Ga3Cd in Cmmm, #65, uniaxial [010] strain of +1%
functional: BEEF-vdW
remark: doubtful
mean Fermi velocity: 11.03 10⁵ m/s
energy relative to the unstrained cell: 0.241 meV/atom

Co3VB2 in P6/mmm, #191
functional: r²SCAN
volume: 9.3 Å³/atom

CuIrC4 in Cmmm, #65
functional: HSE06
formation energy: 2.38 eV/atom

C28H12F4N4O2S2 in P-1, #2, at a pressure of 4 GPa
functional: r²SCAN+D3(BJ)
remark: doubtful: the cell isn't fully relaxed
mean electron effective mass: 1.26 m_e

In4PN2Sb in I-4, #82
functional: r²SCAN
formation energy: -0.05 eV/atom

Al2Mn3PdZr2 in P3m1, #156
functional: r²SCAN
volume: 17.4 Å³/atom

C14H16N2Se6 in P-1, #2, at a pressure of 4 GPa
functional: LDA
calculated band gap: 0.69 eV

Au5Pt in P-62m, #189, uniaxial [1-100] strain of -3%
functional: HSE06
calculated band gap: 0.00 eV

Cd4Cu2S5O in C2/m
functional: PBEsol
volume: 17.7 Å³/atom

Hg2Cd2Se3S in Pm, #6
functional: HSE06
mean distance from the Cd site to its 4 nearest neighbours: 2.645 Å

MgSbTe2I in C2/m
functional: PBEsol
mean electron effective mass: 0.25 m_e

DyAgCu4 in F-43m
functional: LDA+U
remark: doubtful: the run may have ended in a false, metastable or unconverged electronic or spin state
net magnetic moment: 0.76 μB/atom
expt.: saturation moment per atom = 1.47 μB (AuBe5 type, polycrystal, 4.2 K, extrapolated to infinite field, Faraday magnetization)

CdCu2SiS2Se2 in Fmm2, #42
functional: OFR2
hole mass (harmonic mean over directions): 0.431 m_e

Cr2C in I4/mcm, #140, using the Cr2B cell parameters
functional: vdW-DF3-opt2
density of states within about 0.2 eV of the Fermi level: 0.892 states/eV per atom

C6H6Te6 in P2_1/c, #14
functional: HSE06+D3(BJ)
remark: doubtful: it includes the strain energy of another functional's geometry
formation energy: 0.35 eV/atom

HfSn2Se6, sheet
functional: HSE06
calculated band gap: 1.03 eV

MnFeO3 in P2_1/m, #11, at a pressure of 8 GPa
functional: MGGAC
largest spin moment on one atom: 3.828 μB

C8H12 in C2/c, at 4 GPa
functional: PET-MAD-S 1.6+D3(BJ) (machine-learned potential)
volume: 6.5 Å³/atom
expt.: C8H12 (C2/c) at ambient pressure: volume = 7.89 Å³/atom (133 K, diffraction)

BaSrBi4O12 in C2/m, -1.6% biaxial strain in the (001) plane
functional: mBJ
mean electron effective mass: 0.64 m_e

MnCsOSe in P4/nmm, #129, using the TlMnOSe cell parameters
functional: PBEsol
net magnetic moment: 0.93 μB/atom

LiS in P6_3/mmc, #194
functional: r²SCAN
volume: 16.3 Å³/atom

C8H10 in Pbca, #61, -4.5% isotropic strain within the (100) plane
functional: HSE06+D3
remark: doubtful: two programs disagree under rVV10
volume: 9.1 Å³/atom
expt.: unstrained C8H10 (Pbca): volume = 9.77 Å³/atom (150 K, diffraction)

RuMo in R-3m, #166
functional: LDA
formation energy: 0.13 eV/atom

SnNi3S4 in P-43m
functional: r²SCAN
density of states within about 0.2 eV of the Fermi level: 0.877 states/eV per atom
shear modulus (Hill average): 24.70 GPa
Young's modulus (Hill average): 64.21 GPa
elastic constant C11: 92.13 GPa
elastic constant C12: 34.01 GPa
elastic constant C44: 22.16 GPa

Al7Ni3Pt2Co2 in P4/mmm, #123
functional: LDA
density of states within about 0.4 eV of the Fermi level: 0.454 states/eV per atom

LiCrO2 in C2/m, -1.5% biaxial strain in the (001) plane
functional: rigid-ion Morse (force field)
remark: doubtful: it relaxed to a cell whose proportions differ from the given one's by over 8%
volume: 8.6 Å³/atom
expt.: unstrained LiCrO2 (R-3m): volume = 8.76 Å³/atom (diffraction)

C10H10Br2N2 in P-1, at 3 GPa
functional: rVV10
mean electron effective mass: 2.00 m_e

RhYbLiSb in F-43m, #216
functional: r²SCAN
volume: 18.1 Å³/atom

SC16 GaAs in Pa-3, +1.6% biaxial strain in the (001) plane
functional: PET-OMat-S (machine-learned potential)
energy relative to the unstrained cell: 4.068 meV/atom
mean in-plane stress, positive in tension: 1.844 GPa

AuLaS2 in Pnnm, #58
functional: r²SCAN
mean electron effective mass: 0.39 m_e

CuScS2 in R-3m, #166
functional: B1WC
calculated band gap: 2.34 eV
expt.: CuScS2 (P3m1): band gap = 2.05 eV (powder, diffuse reflection spectroscopy)

Pd2Co in C2/m, #12, ↑↓↑↓ spin stacking of (010) planes
functional: r²SCAN
density of states within about 0.4 eV of the Fermi level: 0.820 states/eV per atom
largest spin moment on one atom: 2.262 μB
energy relative to the ferromagnetic start: 122.0 meV per Co atom